Calculated properties

HSE06 hybrid DFT run on Ba2LaTaO6 (R-3, No. 148), Nb incorporated on the Ta sublattice, 14.3% Nb finished: calculated widest gap near the Fermi level = 5.069 eV, calculated gap between filled and empty levels = 5.069 eV
r2SCAN meta-GGA run on Cu2ZnSnS4 (I-42m) finished: lattice constant a = 5.404 Å, lattice constant c = 10.85 Å [experimental value: a = 5.434, c = 10.856 Å (single crystal, single-crystal diffraction)]
DD-r2SCANH run on β-Lu2Si2O7, Hf incorporated on the Lu sublattice, 1 in 6 (remark: doubtful: differences from other cells or methods may come from unequal k-meshes, smearings or other settings) finished: largest spin moment on one atom = 0.379 μB
HSE06 hybrid DFT run on CaTlSCl (R3m, No. 160), 2D sheet, 1 layer (remark: doubtful) finished: electron affinity = 4.01 eV
DFT (PBEsol) run on CaNiCN (P4/nmm, No. 129), O incorporated on the N sublattice, 1 in 8 finished: density of states within about 0.4 eV of the Fermi level = 0.314 states/eV per atom
BEEF-vdW run on ZrNi2Ge3 (I4/mmm, No. 139), Sn incorporated on the Ge sublattice (7-fold site), 1 in 12 finished: density of states within about 0.4 eV of the Fermi level = 0.412 states/eV per atom
DFT (PBEsol) run on Ca4N2BrI (R-3m, No. 166) finished: hole mass (harmonic mean over directions) = 0.587 m_e, shear modulus (Hill average) = 37.70 GPa, Young's modulus (Hill average) = 93.02 GPa, elastic constant C11 = 123.4 GPa, elastic constant C12 = 36.72 GPa
DFT (PBEsol) run on Mn5Ni (P-62m, No. 189) finished: density of states within about 0.4 eV of the Fermi level = 1.245 states/eV per atom
r2SCAN+SOC run on Ca2PtAs2 (C2/m, No. 12) finished: density of states within about 0.2 eV of the Fermi level = 0.287 states/eV per atom
HSE12s run on ordered Zr0.5Ti0.5Te2 (P2/m, No. 10), Mo incorporated on the Zr sublattice, 1 in 4 finished: net spin moment of the cell = 2.884 μB, largest spin moment on one atom = 2.402 μB
rev-vdW-DF2 run on Hf4CN (I41md, No. 109) finished: density of states within about 0.4 eV of the Fermi level = 0.450 states/eV per atom
DFT-LDA run on SrSiO3 (010) surface (Pna21, No. 33), 16.9 Å film finished: ionization potential = 5.39 eV
BEEF-vdW run on orthorhombic LaMnO3, Cd incorporated on the Mn sublattice, 1 in 8 finished: calculated widest gap near the Fermi level = 0.277 eV, calculated gap between filled and empty levels = 0.000 eV [experimental value: undoped LaMnO3 (perovskite, Pnma): band gap 1.1 eV (optical measurements)]
mBJ run on γ-Mg2GeO4 finished: mean electron effective mass = 0.43 electron masses
PET-OMat-S (machine-learned potential) run on Pd4Cu3Ga2 (P-3m1, No. 164) finished: elastic constant C44 = 37.85 GPa, Poisson's ratio (Hill average) = 0.378, longitudinal speed of sound in a polycrystal = 4.477 km/s, transverse speed of sound in a polycrystal = 1.982 km/s, elastic Debye temperature = 276.8 K
r2SCAN meta-GGA run on BaSn2Ge2 (100) surface (I4/mmm, No. 139), 7.4 Å film finished: surface energy = 0.36 J/m²